DD-PBE0 gives GeSe2 (space group I-42d) a computed band gap of 2.49 eV. In the lab, GeSe2 (P21/c) shows a band gap of 2.74 eV (at an unstated temperature).
WC gives Na2SrSeS (space group P3m1) (3 + 3 superlattice) (remark: doubtful: it includes the strain energy of another functional's geometry) an energy of formation of -1.57 eV per atom.
GGA-PBEsol predicts that Ni2YSb (space group P6_3/mmc) has a density of states within about 0.4 eV of the Fermi level of 0.645 states/eV per atom.
GGA-PBEsol gives TiNi2Si2 (space group I4/mmm) a density of states within about 0.4 eV of the Fermi level of 0.680 states/eV per atom.
PET-OMat-S (machine-learned potential) gives GaInTa2Hf2 (space group P2/m) (1 + 1 superlattice) a shear modulus (Hill average) of 61.55 GPa, a Young's modulus (Hill average) of 159.7 GPa, a Poisson's ratio (Hill average) of 0.297, a longitudinal speed of sound in a polycrystal of 4.086 km/s, a transverse speed of sound in a polycrystal of 2.196 km/s and an elastic Debye temperature of 270.8 K.
HSE03 predicts that Cd2K2TlRbO4 (space group P4mm) (2 + 2 superlattice) has a computed band gap of 1.09 eV.
DFT-LDA gives NiMnSeS (space group Pmm2) (1 + 1 superlattice) a volume of 16.1 Å³ per atom.
MACE-MPA-0 (machine-learned potential) predicts that RuNb5Si2 (space group P-4m2) has a bulk modulus of 207 GPa.
TASK gives Sn2GaAlBa2H2 (space group P3m1) (2 + 2 superlattice) a hole mass (harmonic mean over directions) of 0.137 m_e.
RPA@r2SCAN predicts that WBC (space group P2/m) (1 + 1 superlattice) has an energy of formation of 0.08 eV per atom.
rSCAN gives ordered Mo0.5W0.5Al5 (space group P312) (1 + 1 superlattice) a density of states within about 0.4 eV of the Fermi level of 0.175 states/eV per atom.
SG4 predicts that Ca2PtRhSi2 (space group P-4m2) (1 + 1 superlattice) has a volume of 19.3 Å³ per atom.
r²SCAN gives GaAlSe2Te (space group R3m) (remark: doubtful: it includes the strain energy of another functional's geometry) an energy of formation of -0.64 eV per atom.
DFT-LDA gives LiBS2 (space group I-42d) a mean electron mass of 0.40 electron masses.
WC predicts that La2Pt2CuAuZn4 (space group P-4m2) (1 + 1 superlattice) has a density of states within about 0.4 eV of the Fermi level of 0.555 states/eV per atom.
DFT-LDA predicts that Al2Ni (space group Fm-3m) has a density of states within about 0.4 eV of the Fermi level of 0.421 states/eV per atom.